DFT results

DFT-r2SCAN predicts that tungsten rhenium carbide (W2ReC3) [P-62c] has a crystallographic density Dx of 15.94 g cm⁻³, a formation energy ΔEcp relative to the most competing phases of 41 meV atom⁻¹, an E_coh per atom of 7.82 eV per atom and a N(EF) of 0.23 per eV per atom.
strained cells' stresses (r²SCAN+rVV10) gives Ge1 Te3 Tl3 [R-3] (temperature: 600, bands: hse06, carriers: holes, doping: 19) a longitudinal modulus used as AMSET input of 29 GPa.
DFT-r2SCAN gives the (10-13) facet of Sc-Zr-Tc compound ScZrTc4 [P63mc] a surface energy γ of 2.53 J/m².
DFT-r2SCAN predicts that the Li-Pd-Sn compound LiPdSn [P63/mmc] has an atomic volume of 17.3 Å3/atom.
r²SCAN+rVV10 predicts that Ag1 Cu1 Hg1 I6 Zn1 [C2] has a crystallographic density Dx of 5.77 g cm⁻³, a formation energy ΔEcp relative to the most competing phases of 23 meV atom⁻¹ and an E_coh per atom of 2.22 eV per atom.
strained cells' stresses (r²SCAN) gives the Hf-Ir-Cu-Sn compound Hf2IrCuSn2 [I-42d] (temperature: 600, bands: hse06, carriers: electrons, doping: 19) a longitudinal modulus used as AMSET input of 235 GPa.
r²SCAN+U predicts that Ge2 O6 W1 [P42/mnm] has a crystallographic density Dx of 7.76 g cm⁻³ and a formation energy ΔEcp relative to the most competing phases of 31 meV atom⁻¹.
DFT-r2SCAN gives Fe1 Ge7 Mn8 N16 [P-4] a crystallographic density Dx of 5.48 g cm⁻³, a formation energy ΔEcp relative to the most competing phases of 19 meV atom⁻¹, an E_coh per atom of 4.58 eV per atom and a N(EF) of 0.06 per eV per atom.
DFT-r2SCAN predicts that the Ag-Zn-Al compound Ag3Zn5Al3 [P3m1] has a spin polarization of the current (negative for minority spin) of 0.00 %, a minimum directional plasma frequency of 6.76 eV, a free-carrier plasma frequency along the direction where it is highest of 7.30 eV, a resistivity × mean free path (ρλ) of 11.2 10⁻¹⁶ Ω m², a resistivity × electron MFP, best axis of 11.0 10⁻¹⁶ Ω m² and a worst-axis ρλ product of 11.7 10⁻¹⁶ Ω m².
r²SCAN+U with the gap of HSE06, with independent particles gives copper magnesium oxide (CuMg9O10) [C2/m] a film k at 365 nm of 0.00 and a film RI at 365 nm of 1.81.
r²SCAN+U gives iron oxide (FeO) [Immm] an atomic volume of 10.2 Å3/atom. Experimentally, FeO (R-3m) has a volume of 10.07 Å³/atom (8 K, diffraction).
HSE06+D3 gives tungsten sulfide (WS2) [P63/mmc] a theoretical lowest direct bandgap of 2.40 eV, a theoretical fundamental gap including spin–orbit effects of 1.24 eV, a crystallographic density Dx of 8.19 g cm⁻³ and a formation energy ΔEcp relative to the most competing phases of -911 meV atom⁻¹. In experiments on it, the smallest direct gap is 1.98 eV (300 K, A exciton transition energy, exciton binding not added), the band gap is 1.35 eV (indirect, bulk) and the density is 7.5 g/cm³ (tungstenite, hexagonal, 283 K).
DFT-r2SCAN gives Au1 Ba1 La1 Mg1 O6 [R3] a formation energy from the elements of -2.21 eV per atom.
r²SCAN+rVV10 predicts that S4 Si1 Tl2 [P-1] has a crystallographic density Dx of 5.17 g cm⁻³, a formation energy ΔEcp relative to the most competing phases of 21 meV atom⁻¹ and an E_coh per atom of 3.69 eV per atom.
r²SCAN+rVV10 predicts that Cl5 Cs1 I2 [P21/m] has a magnetization M of 0.00 μB/atom.
r²SCAN+rVV10, without spin-orbit coupling, over all directions gives As4 Nb2 O20 W1 Zr1 [P4] a me* of 2.19 m₀.
r²SCANh gives ordered GaSb0.5As0.5 [Pmn21] a theoretical lowest direct bandgap of 0.63 eV, a crystallographic density Dx of 5.48 g cm⁻³ and a formation energy ΔEcp relative to the most competing phases of 41 meV atom⁻¹. Measurements on GaSb0.5As0.5 (alloy, F-43m) find a band gap of 0.81 eV.
r²SCAN+rVV10 predicts that ordered IrGa0.5Al0.5 [Fm-3m] has an atomic volume of 13.5 Å3/atom.
DFT-HSE06 predicts that tin tungsten oxide (Sn3WO6) [P21/m] has a magnetization M of 0.00 μB/atom.
linear response in r²SCAN gives Nb2B2C [P-6m2] an electron-phonon coupling constant of 0.72.
DFT-r2SCAN predicts that Ge1 N4 Ti5 [P63/mmc] has a magnetization M of 0.00 μB/atom.
r²SCAN+rVV10 gives copper manganese aluminum telluride (Cu6Mn13Al5Te24) [C222] a maximum local moment m_max of 4.32 μ_B, a magnetisation μ0M of 0.03 T, an absolute DOS spin polarization at EF of 99 % and a FM stabilisation energy against the most favourable competing order of -84 meV per magnetic atom.
anisotropic Eliashberg theory in r²SCAN predicts that the La-Cu-Zn compound La3Cu9Zn2 [Immm] has a r2SCAN superconducting critical temperature from the anisotropic Eliashberg equations of 0.9 K.
DFT-r2SCAN predicts that the (101) facet of calcium nickel oxide (Ca4NiO5) [C2/m] has a surface energy γ of 0.77 J/m².